DFT results

HSE06 gives orthorhombic Ca2PF [Pmmn] a V/N of 21.4 Å³/atom.

Experiment gives HgTe (F-43m) a volume of 33.70 Å³/atom (diffraction). PET-OMat-S (machine-learned potential) gives HgTe [C222] a V/N of 32.8 Å³/atom.

PBEsol predicts that tetragonal Cs2K2Mg4SbAs3 [I4mm] ((001) in-plane biaxial strain of -0.75%) has a V/N of 29.8 Å³/atom.

PET-OMAD-S (machine-learned potential) gives Ba2SrS3 [P-3m1] a V/N of 30.1 Å³/atom.

LDA gives Ca2IrRhN2 [Pmmm] a V/N of 15.1 Å³/atom.

BEEF-vdW predicts that tetragonal Ti8FeRuPd2 [I4/mmm] has a V/N of 15.5 Å³/atom.

SOGGA predicts that tetragonal CaRh4P3 [P4/mmm] has a V/N of 14.5 Å³/atom.

Experimentally, Fe (Im-3m) has a volume of 11.64 Å³/atom (10 K, diffraction). vdW-DF-cx predicts that hcp Fe [P63/mmc] has a V/N of 9.9 Å³/atom.

r²SCAN+D3(BJ) predicts that tetragonal Zn2GeSiAs4 [I-4] has a V/N of 21.6 Å³/atom.

N12 predicts that TiCuB [Cmcm] (-1.5% biaxial strain in the (001) plane) has a V/N of 10.5 Å³/atom.

WC predicts that cubic RbTcF6 [Fm-3m] has a V/N of 25.1 Å³/atom.

PET-OMAD-S (machine-learned potential) gives InAl3P2As2 [Cmm2] a V/N of 22.8 Å³/atom.